Computed values

We ran r2SCAN's bands fitted to HSE06's (with spin-orbit coupling) on Bi₃Te₆Y (R3̄m) (temperature: 900, bands: hse06, carriers: holes, doping: 19) and found that its HSE06+SOC band gap of the bands used is 0.51 eV.

Experiment gives ZnS (wurtzite, P63mc) a thermal conductivity of 27 W/(m K) (in the basal plane). When wurtzite zinc(II) sulfide (P6₃mc) (temperature: 300) is calculated with PBEsol, the κ_L in the highest-conductivity direction (BTE, PBEsol, 300 K) is 41.29 W/mK, the average lattice thermal conductivity of the isotopically pure crystal at 300 K (BTE, PBEsol) is 43.88 W/mK, the PBEsol-BTE ratio of four-phonon to total scattering for heat-transporting modes at T = 300 K is 27.2 %, the mean free path at which the normalised cumulative κ_ph reaches 0.5 at 300 K in PBEsol BTE calculations is 376.8 nm, the a-axis lattice thermal conductivity at 300 K (BTE, PBEsol) is 37.82 W/mK and the κ_ph,b (300 K, PBEsol BTE) is 37.82 W/mK.

We ran PBEsol on La3Si6N11 (P4bm) and found that its average linear CTE at 300 K from full quasi-harmonic PBEsol calculations is 3.3 10⁻⁶/K, its fraction of the positive contribution to thermal expansion canceled by modes with negative Grüneisen parameters at 300 K (PBEsol) is 5 %, its PBEsol linear thermal expansivity along the direction of lowest expansion at 300 K is 1.8 10⁻⁶/K and its maximum linear thermal expansion coefficient over all directions at 300 K (PBEsol) is 4.0 10⁻⁶/K.

When the (201) surface of CaPb5 (Cmmm) is calculated with r²SCAN, the surface energy is 0.38 J m-2.

We ran r²SCAN on NaLiB2C2 (Pbam) and found that its theoretical density is 2.38 g/cm3, its formation energy with respect to competing phases is 111 meV per atom, its atomization energy per atom is 5.23 eV atom⁻¹ and its electronic density of states at the Fermi level N(E_F) is 0.08 per eV per atom.

When the (331) surface of FeCo3 (Fm-3m) is calculated with r²SCAN, the work function φ is 4.52 eV.

When Cu₆O₁₄Sr₅ (P1̄) is calculated with r2SCAN+U, the average volume per atom is 14.3 Å3/atom.

When V2C (P-3m1) is calculated with isotropic Eliashberg theory in r2SCAN, the T_c (isotropic Migdal–Eliashberg) is 0.0 K.

We ran r2SCAN+D4 on O₆Pt₂Rh₃ (P3̄m1) (remark: the magnetic order is undecided) and found that its total magnetic moment per atom is 0.00 Bohr magnetons per atom.

We ran r²SCAN on AlW₃ (Fm3̄m) and found that its bulk modulus is 259 GPa.

We ran HSE06 on P₂O₅ (phosphorus(V) oxide) (C2/c) and found that its computed min. direct gap is 7.44 eV.

We ran PBEsol on C₄GaTa₄ (I4/m) and found that its heat of formation is -0.27 eV atom⁻¹.

We ran r²SCAN on the Ca₃MgO(310) surface (Pm3̄m) and found that its work function φ is 2.86 eV.

We ran r²SCAN on Pd₂PtZr (Cmcm) and found that its theoretical density is 12.81 g/cm3, its formation energy with respect to competing phases is -7 meV per atom and its electronic density of states at the Fermi level N(E_F) is 0.29 per eV per atom.

When the Ca₂Mg₂Zn₁₅(101̄4) surface (R3̄m) is calculated with r²SCAN, the surface energy is 0.98 J m-2.

When BeO₈P₂Sn (C2) is calculated with r²SCAN, the heat of formation is -2.30 eV atom⁻¹.

We ran r2SCAN+U on Mn₂O₉Pb₂Si₂ (Pca2₁) and found that its total magnetic moment per atom is 0.00 Bohr magnetons per atom.

When O₃ThV (Pnma) is calculated with r2SCAN+U, the maximum local magnetic moment is 2.08 Bohr magnetons, the spontaneous magnetization is 0.00 T and the E(lowest non-FM order) − E(FM) is -43 meV per magnetic atom.

When BeS₂Zn (I4̄2d) (temperature: 300) is calculated with Boltzmann equation in PET-MAD, on a structure that the potential relaxed and DFT didn't, the average κ_L at 300 K (MLIP, BTE) is 19.41 W/mK, the lattice thermal conductivity (LTC) along the highest-LTC direction, MLFF-based BTE, 300 K is 19.87 W/mK, the phonon thermal conductivity κ_ph in the direction where it is lowest, from the Boltzmann equation with an ML potential at 300 K is 18.49 W/mK, the κ_L anisotropy (max/min) at 300 K from the phonon BTE with an ML potential is 1.07, the isotropic average of κ_l at 300 K in the absence of isotopic disorder (MLFF-based Boltzmann transport calculation) is 20.62 W/mK and the avg. phonon linewidth/frequency (300 K, BTE, ML potential) is 0.59 %.

When AlGa₃N₄ (I4̄2m) (temperature: 300, mass of: Al, mass: 69.7) is calculated with Boltzmann equation in PET-MAD, on a structure that the potential relaxed and DFT didn't, with Al's mass set to 69.7, the wave-like tunneling fraction of κ_L at 300 K from the Boltzmann transport equation with a machine learning potential and one element's atomic mass altered is 0.20 %, the Γ_4ph/Γ_total of heat-carrying modes (300 K, MLIP-based BTE, modified mass for one element) is 6.0 %, the mean free path Λ_50 at which the normalized cumulative κ_lat reaches 0.5 (BTE with an ML potential, one element's mass modified, T = 300 K) is 256.6 nm, the κ_lat(300 K) along the a axis from the BTE with MLIP force constants and mass substitution on one element is 191.66 W/mK, the b-axis lattice thermal conductivity κ_lat at 300 K with mass substitution on one element (machine-learned interatomic potential, phonon BTE) is 191.66 W/mK and the lattice thermal conductivity along the c axis at 300 K (BTE, machine-learning potential) with the atomic mass of one element changed is 174.80 W/mK.

We ran r2SCAN+rVV10 on AsHgSb (R3m) and found that its heat of formation is 0.07 eV atom⁻¹.

We ran PET-OMat, anharmonic (SCPH), on a structure that the potential relaxed and DFT didn't on CoPt (I4₁/amd) (temperature: 600) and found that its minimum static SCPH frequency in the supercell at 600 K with a machine-learning interatomic potential is 30 1/cm, its static ω of the softest cell-doubling phonon (T = 600 K, SCPH, ML potential) is 64 1/cm, its static frequency of the lowest Γ-point optical phonon at 600 K from SCPH with a machine-learned potential is 121 1/cm, its SCPH anharmonicity parameter σ at T = 600 K with quantum nuclear motion, using a machine-learning interatomic potential is 0.32, its MLIP-based SCPH volume V at T = 600 K is 13.80 Å3/atom and its vibrational free energy F_vib at T = 600 K (SCPH, ML potential) is -173.8 meV per atom.

When Bi₈F₆Ti (Pmmn) is calculated with r²SCAN, the average volume per atom is 27.3 Å3/atom.

When the (11-20) surface of FeCrO3 (R32) is calculated with r2SCAN+U (remark: may be polar), the surface energy is 1.77 J m-2.

When CoHSiSr (P4/nmm) (spin-orbit: if heavy) is calculated with r²SCAN, the lowest principal resistivity ρ_min at 300 K (phonon scattering only) is 24.01 uOhm cm, the resistivity anisotropy ρ_max/ρ_min is 1.98, the ρ_ph(77 K) from Ziman's formula (r2SCAN, with any SOC correction) is 3.03 uOhm cm, the relative increase in electron-phonon resistivity with temperature at 300 K in r²SCAN (spin-orbit correction included, if any) is 0.412 % per K, the r2SCAN Drude scattering time τ of electrons at 300 K, including any SOC correction is 26.5 fs and the plasma energy ħω_p calculated with r2SCAN, including any SOC shift is 2.53 eV.

When the KNZn(112̄2) surface (P6₃/mmc) is calculated with r²SCAN, the surface energy is 0.31 J m-2.

We ran HSE06 on Cd₃Cs₄Hg₃S₂Te₆ (C2) and found that its computed min. direct gap is 2.13 eV and its computed band gap in the presence of spin-orbit coupling is 1.90 eV.

We ran PBEsol on In11S16 (R-3m) and found that its bulk modulus is 59 GPa.

When Li3TaO4 (alloy, Fm-3m) is measured, the smallest direct gap is 4.95 eV (diffuse reflectance). When Li₃TaO₄ (trilithium tantalate) (P2/c) is calculated with HSE06, the computed min. direct gap is 6.32 eV.

We ran r2SCAN+rVV10 on S₃Sb₄Se₃ (P2₁/m) and found that its heat of formation is -0.30 eV atom⁻¹.

We ran r2SCAN+rVV10 on NaSnCl₃ (sodium trichlorostannate) (R3c) and found that its highest piezoelectric coupling k² for thickness-longitudinal vibration is 37.0 %, its d_33,max is 86.7 pC/N, its maximum longitudinal piezoelectric stress coefficient is 0.96 C/m², its largest transverse piezoelectric stress coefficient e31,f of a film clamped in plane is 0.63 C/m², its g_33,max is 528.3 mV m/N and its highest thin-film figure of merit for energy harvesting (e31,f²/ε) is 3.1 GPa.

We ran r²SCAN on Mg4V2O9 (P-3c1) and found that its absolute ratio of negative- to positive-Grüneisen mode contributions to thermal expansion at 300 K, calculated with r²SCAN is 0.00 % and its fully quasi-harmonic mean linear thermal expansivity at T = 300 K computed with r2SCAN is 10.7 10⁻⁶/K.